{"formula": "CuAu-ordered GaSb0.5As0.5", "xc": "GGA-PBE", "length of lattice vector a [Å]": 4.230, "unit-cell edge length c [Å]": 5.993}
{"formula": "ordered Ge0.25Si0.75", "sg": "Pmma", "case": "phosphorus incorporated on the germanium sublattice, 12.5% P doping", "xc": "r²SCAN", "length of lattice vector a [Å]": 3.869, "b lattice parameter [Å]": 3.877, "unit-cell edge length c [Å]": 10.91, "⟨dNN⟩ (dopant site, 4-fold coordination) [Å]": 2.346, "per-atom volume change ΔV/V0 [%]": -1.127}
{"formula": "Sn2Ge7Si3", "sg": "P3m1", "xc": "GGA-PBE", "length of lattice vector a [Å]": 4.109, "unit-cell edge length c [Å]": 20.37}
{"formula": "LiAlO2", "sg": "P41212", "case": "N substituting for O, 6.25% N", "xc": "GGA-PBE", "length of lattice vector a [Å]": 5.242, "unit-cell edge length c [Å]": 6.317, "⟨dNN⟩ (dopant site, 4-fold coordination) [Å]": 1.987, "per-atom volume change ΔV/V0 [%]": 1.153}
{"formula": "sulvanite Cu3VS4", "lab value": "a = 5.38 Å (H2_4, diffraction), density 4 g/cm³ (sulvanite, specific gravity)", "xc": "GGA-PBEsol", "length of lattice vector a [Å]": 5.335, "D_calc [g/cm^3]": 4.044, "average nearest-neighbor distance ⟨dNN⟩ [Å]": 2.235, "average distance between Cu and its 4 nearest neighbours [Å]": 2.278}
{"formula": "B3P2As", "sg": "Imm2", "xc": "r²SCAN", "length of lattice vector a [Å]": 3.263, "b lattice parameter [Å]": 9.789, "unit-cell edge length c [Å]": 4.617}
{"formula": "GaAlPSb", "sg": "R3m", "xc": "GGA-PBEsol", "length of lattice vector a [Å]": 4.099, "unit-cell edge length c [Å]": 20.19, "D_calc [g/cm^3]": 4.230, "average nearest-neighbor distance ⟨dNN⟩ [Å]": 2.444, "shortest interatomic contact [Å]": 2.363}
{"formula": "PbSn4SeTe4", "sg": "Fmm2", "xc": "GGA-PBE", "remark": "doubtful: the k-mesh, or the interpolation on it, may be too coarse", "length of lattice vector a [Å]": 6.318, "b lattice parameter [Å]": 6.418}
{"formula": "rhodium (Rh)", "case": "iron substitutional, 12.5% Fe doping", "xc": "r²SCAN", "length of lattice vector a [Å]": 3.796, "⟨dNN⟩ (dopant site, 12-fold coordination) [Å]": 2.684, "per-atom volume change ΔV/V0 [%]": -0.645}
{"formula": "GaNbO4", "sg": "C2/m", "lab value": "a = 12.66, b = 3.792, c = 6.615 Å (diffraction, on the paper's own axes)", "xc": "GGA-PBEsol", "length of lattice vector a [Å]": 12.54, "b lattice parameter [Å]": 3.789, "unit-cell edge length c [Å]": 6.613, "D_calc [g/cm^3]": 5.038, "average nearest-neighbor distance ⟨dNN⟩ [Å]": 1.884, "conventional-cell β [deg]": 108.0}
{"formula": "potassium hexafluorosilicate (K2SiF6)", "case": "(110)-oriented film, ~12 Å thick", "xc": "GGA-PBE", "length of lattice vector a [Å]": 5.841, "b lattice parameter [Å]": 8.261, "average nearest-neighbor distance ⟨dNN⟩ [Å]": 1.971, "thickness t measured between outermost atomic centres [Å]": 11.01}
{"formula": "NbSiC2", "sg": "R3m", "xc": "GGA-PBEsol", "length of lattice vector a [Å]": 3.185, "unit-cell edge length c [Å]": 16.59, "D_calc [g/cm^3]": 4.955, "average nearest-neighbor distance ⟨dNN⟩ [Å]": 1.954, "shortest interatomic contact [Å]": 1.914}
{"formula": "ordered InAs0.5Sb0.5", "sg": "P3m1", "xc": "GGA-PBE", "length of lattice vector a [Å]": 4.522, "unit-cell edge length c [Å]": 7.441, "D_calc [g/cm^3]": 5.372, "average nearest-neighbor distance ⟨dNN⟩ [Å]": 2.732, "shortest interatomic contact [Å]": 2.687}
{"formula": "ordered In0.5Ga0.5As0.5Sb0.5", "sg": "Pm", "xc": "GGA-PBEsol", "length of lattice vector a [Å]": 7.473, "b lattice parameter [Å]": 4.316, "unit-cell edge length c [Å]": 10.57}
{"formula": "TaSSe", "case": "phosphorus incorporated on the sulfur sublattice in a sheet, 1 out of 12", "xc": "GGA-PBEsol", "length of lattice vector a [Å]": 3.393, "b lattice parameter [Å]": 5.862, "thickness t measured between outermost atomic centres [Å]": 3.357, "⟨dNN⟩ (dopant site, 3-fold coordination) [Å]": 2.443, "areal strain based on area per atom [%]": 0.230}
{"formula": "wurtzite Si0.5Ge0.5", "xc": "r²SCAN", "length of lattice vector a [Å]": 3.904, "unit-cell edge length c [Å]": 6.451, "D_calc [g/cm^3]": 3.928, "average nearest-neighbor distance ⟨dNN⟩ [Å]": 2.396, "closest contact distance among atoms other than hydrogen [Å]": 2.396}
{"formula": "chalcopyrite BeSiN2", "sg": "I-42d", "xc": "r²SCAN", "length of lattice vector a [Å]": 4.054, "unit-cell edge length c [Å]": 8.120}
{"formula": "tungsten mononitride (WN)", "sg": "P63mc", "case": "titanium incorporated on the tungsten sublattice, 5.56% Ti doping", "xc": "GGA-PBEsol", "length of lattice vector a [Å]": 2.909, "unit-cell edge length c [Å]": 6.343, "⟨dNN⟩ (dopant site, 4-fold coordination) [Å]": 2.018, "per-atom volume change ΔV/V0 [%]": 0.215}
{"formula": "HfCoNiSi2", "sg": "I-4m2", "xc": "GGA-PBEsol", "length of lattice vector a [Å]": 3.688, "unit-cell edge length c [Å]": 9.629, "D_calc [g/cm^3]": 8.935, "average nearest-neighbor distance ⟨dNN⟩ [Å]": 2.356, "shortest interatomic contact [Å]": 2.233}
{"formula": "Ta3WN4", "sg": "P-6m2", "case": "Mo substituting for Ta (site 2 of 2), 1 in 12", "xc": "r²SCAN", "length of lattice vector a [Å]": 2.923, "unit-cell edge length c [Å]": 11.49, "⟨dNN⟩ (dopant site, 6-fold coordination) [Å]": 2.225, "per-atom volume change ΔV/V0 [%]": -0.399}
{"formula": "MnCoSn2", "sg": "Fm-3m", "case": "Pb substituting for Sn, 6.25% Pb", "xc": "GGA-PBEsol", "remark": "not the ground state", "length of lattice vector a [Å]": 6.337, "⟨dNN⟩ (dopant site, 8-fold coordination) [Å]": 2.838, "per-atom volume change ΔV/V0 [%]": 1.268}
{"formula": "TlInF6", "sg": "R-3", "xc": "GGA-PBE", "remark": "doubtful", "length of lattice vector a [Å]": 5.590}
{"formula": "Mg5S4Se", "sg": "I-4m2", "case": "P substituting for S (site 2 of 2), 12.5% P", "xc": "GGA-PBEsol", "length of lattice vector a [Å]": 4.050, "unit-cell edge length c [Å]": 28.68, "⟨dNN⟩ (dopant site, 4-fold coordination) [Å]": 2.525, "per-atom volume change ΔV/V0 [%]": 1.296}
{"formula": "A15 Nb3Au", "case": "nickel incorporated on the gold sublattice, 1 out of 8", "xc": "GGA-PBEsol", "length of lattice vector a [Å]": 5.154, "⟨dNN⟩ (dopant site, 12-fold coordination) [Å]": 2.817, "per-atom volume change ΔV/V0 [%]": -0.938}